| compound | symmetry | case | theory | remark | ionization energy [eV] | experiment |
|---|---|---|---|---|---|---|
| Pb2SSe(11-20) slab | R-3m, rhombohedral | slab thickness = 8.6 Å | GGA-PBE | - | 4.7 | - |
| GaInNAs(11-20) slab | P3m1, trigonal | slab thickness = 3.7 Å | r²SCAN | - | 5.4 | - |
| Zr4S4TeSe3 | - | isolated sheet | r²SCAN | - | 5.9 | - |
| W4SSe7 | Cm | sheet, 2 layers | r2SCAN+D3(BJ) | doubtful | 5.0 | - |
| zircon-type ZrSiO4(110) slab | - | slab thickness = 7.0 Å | GGA-PBEsol | - | 7.8 | - |
| CuBiSeO(100) slab | P4/nmm, tetragonal | slab thickness = 4.0 Å | PBE+D3 | - | 4.0 | - |
| rock-salt MgO(110) slab | - | slab thickness = 9.0 Å | LDA | - | 4.6 | MgO (Fm-3m): ionisation energy 6.7 eV (MIES) |
| In5P4As | R3m | (11-20) surface, 8.5 Å film | r²SCAN | - | 5.4 | - |
| AlGaSb2(11-20) slab | R3m, rhombohedral | slab thickness = 8.8 Å | PBE+D3(BJ) | - | 4.7 | - |
| 3R-MoS2 | - | isolated sheet, layer count 2 | LDA | doubtful | 5.5 | MoS2 (2H monolayer, P63/mmc): ionisation energy 6.02 eV (monolayer, UPS) |
| zinc-blende CdSe(110) slab | - | slab thickness = 11.0 Å | MS2 | - | 5.8 | CdSe (phase not stated): ionisation energy 6.62 eV (single crystal, (110) face, 1x1 surface) |
| HfO2 | - | slab cut parallel to the (100) plane, approximately 8 Å thick, with Se on the outermost O sites | HSE06@PBE | - | 6.1 | - |
| SnPbI4 | P2/m, monoclinic | isolated sheet, 1 monolayer | HSE06@PBE | - | 6.3 | - |
| AlGa4N3P2(11-20) slab | R3m, rhombohedral | slab thickness = 3.4 Å | GGA-PBEsol | - | 5.8 | - |
| YPO4 | - | slab cut parallel to the (100) plane, approximately 10 Å thick, with Se on the outermost O sites | PBE0@PBE | - | 5.6 | - |
| BSbO4 | I-4 | (100) surface, 9.6 Å film | LDA | - | 6.8 | - |